Simulation summary

In experiments on Si0.5Ge0.5 (diamond-type random alloy, Fd-3m), the highest zone-centre phonon is 490 cm⁻¹ (film, 300 K, Raman scattering). Tersoff (force field) predicts that ordered Si0.5Ge0.5 (I-4m2, tetragonal) (remark: without LO-TO splitting) has an ω_max(Γ) of 508 cm^-1. In experiments on unstrained MoP (P-6m2), the highest zone-centre phonon is 409 cm⁻¹ (single crystal, Raman at room temperature). PET-OMAD-S (machine-learned potential) predicts that hexagonal MoP (under biaxial strain of -3% in the (10-10) plane, other dimensions fixed) (remark: without LO-TO splitting) has an ω_max(Γ) of 453 cm^-1. GGA-PBEsol predicts that PbZnSSe (P3m1) (remark: without LO-TO splitting) has an ω_max(Γ) of 286 cm^-1. RPBE predicts that B20 CoGe (P213) (remark: without LO-TO splitting) has an ω_max(Γ) of 278 cm^-1. PET-OMAD-S (machine-learned potential) gives GaAl2SbAs2 (P3m1) (remark: without LO-TO splitting) an ω_max(Γ) of 355 cm^-1. MACE-MPA-0+D3(BJ) (machine-learned potential) predicts that SnPtS4 (P2/m, monoclinic) ((001) plane strained biaxially by -1.5%) (remark: without LO-TO splitting) has an ω_max(Γ) of 331 cm^-1. When unstrained InAs (F-43m) is measured, the highest zone-centre phonon is 214.8 cm⁻¹. r2SCAN+D3(BJ) gives zinc-blende InAs (F-43m) (-2.4% biaxial strain in the (001) plane) (remark: without LO-TO splitting) an ω_max(Γ) of 224 cm^-1. Experimentally, HfO2 (P21/c) has a highest zone-centre phonon of 773 cm⁻¹ (Raman scattering). PET-OMat-S (machine-learned potential) predicts that cubic HfO2 (Fm-3m) (remark: without LO-TO splitting) has an ω_max(Γ) of 569 cm^-1. PBE+D3(BJ) gives NaSbTe2 (R-3m, rhombohedral) (+2.4% [0001] uniaxial strain) (remark: doubtful; without LO-TO splitting) an ω_max(Γ) of 247 cm^-1. In experiments on Si3N4 (P31c), the highest zone-centre phonon is 1034 cm⁻¹ (powder, Raman spectroscopy at room temperature). GGA-PBEsol predicts that α-Si3N4 (P31c, trigonal) (remark: without LO-TO splitting) has an ω_max(Γ) of 1014 cm^-1. GGA-PBEsol predicts that LaIrP (I41md, tetragonal) (remark: without LO-TO splitting) has an ω_max(Γ) of 344 cm^-1. MACE-MPA-0 (machine-learned potential) gives Ni7AuIn4 (P-6m2) (remark: without LO-TO splitting) an ω_max(Γ) of 227 cm^-1. PBE+D3(BJ) predicts that ordered GaTe0.5Se0.5 (P-6m2, hexagonal) (at p = 3 GPa) (remark: without LO-TO splitting) has an ω_max(Γ) of 308 cm^-1. In experiments on GaS (3R rhombohedral R-3m), the highest zone-centre phonon is 362 cm⁻¹ (film, Raman). PET-MAD-S 1.6+D3(BJ) (machine-learned potential) predicts that GaS (R-3m) (-1% uniaxial strain along [1-100]) (remark: without LO-TO splitting) has an ω_max(Γ) of 364 cm^-1. r²SCAN predicts that Sr2ZrTiO6 (I4/m, tetragonal) (+1% [001] uniaxial strain) (remark: without LO-TO splitting) has an ω_max(Γ) of 812 cm^-1. PBE+D3(BJ) gives stannite Cu2CdSnSe4 (I-42m, tetragonal) ((001) plane strained biaxially by -2.4%) (remark: without LO-TO splitting) an ω_max(Γ) of 229 cm^-1. GGA-PBEsol predicts that CoPt (Pmma) (remark: without LO-TO splitting) has an ω_max(Γ) of 240 cm^-1. PET-OMat-S (machine-learned potential) gives sinoite (Si2N2O) (+2% strain along the [100] axis, no transverse cell relaxation) (remark: without LO-TO splitting) an ω_max(Γ) of 1010 cm^-1. In experiments on SrTiO3 (cubic perovskite, Pm-3m), the highest zone-centre phonon is 544 cm⁻¹ (single crystal, 300 K, infrared ellipsometry). r²SCAN gives tetragonal SrTiO3 (I4/mcm) (remark: without LO-TO splitting) an ω_max(Γ) of 835 cm^-1. When unstrained ZrO2 (tetragonal, P42/nmc) is measured, the highest zone-centre phonon is 648 cm⁻¹ (powder, Raman spectroscopy). rigid-ion Morse (force field) predicts that t-ZrO2 ((001) plane strained biaxially by +1.2%) (remark: doubtful; without LO-TO splitting) has an ω_max(Γ) of 720 cm^-1. LDA gives Pb2CGe (P-6m2, hexagonal) (remark: without LO-TO splitting) an ω_max(Γ) of 266 cm^-1. GGA-PBE gives Li2CoCl4 (Cmmm, orthorhombic) (remark: without LO-TO splitting) an ω_max(Γ) of 361 cm^-1. Measurements on TiO2 (P42/mnm) find a highest zone-centre phonon of 826 cm⁻¹ (rutile, Raman-active B2g mode). GFN1-xTB (tight binding) gives rutile TiO2 (P42/mnm, tetragonal) (remark: without LO-TO splitting) an ω_max(Γ) of 669 cm^-1. rigid-ion Morse (force field) gives Sr3ZrTi2O9 (P4/mmm) (remark: without LO-TO splitting) an ω_max(Γ) of 1021 cm^-1. MACE-MPA-0 (machine-learned potential) gives PdCuIr4 (P4/mmm, tetragonal) (remark: without LO-TO splitting) an ω_max(Γ) of 233 cm^-1. PET-OMat-S (machine-learned potential) gives LaVN2 (P4/mmm, tetragonal) (remark: not the ground state; without LO-TO splitting) an ω_max(Γ) of 533 cm^-1. Stillinger-Weber (force field) gives Hg2SeTe (R3m) (at 6 GPa) (remark: without LO-TO splitting) an ω_max(Γ) of 230 cm^-1. MACE-MPA-0 (machine-learned potential) gives KScPBr (R3m) (remark: without LO-TO splitting) an ω_max(Γ) of 279 cm^-1. GFN1-xTB (tight binding) gives a sheet of TiS2 (remark: without LO-TO splitting) an ω_max(Γ) of 306 cm^-1. SevenNet-0+D3(BJ) (machine-learned potential) gives InSbSe2Te (R3m) (on the lattice of BiSbSe2Te) (remark: without LO-TO splitting) an ω_max(Γ) of 168 cm^-1. MACE-MPA-0 (machine-learned potential) predicts that InGaScSb3 (I4mm) (remark: without LO-TO splitting) has an ω_max(Γ) of 217 cm^-1. PET-OMat-S (machine-learned potential) gives ordered W0.75Mo0.25O3 (P4, tetragonal) (remark: without LO-TO splitting) an ω_max(Γ) of 1004 cm^-1.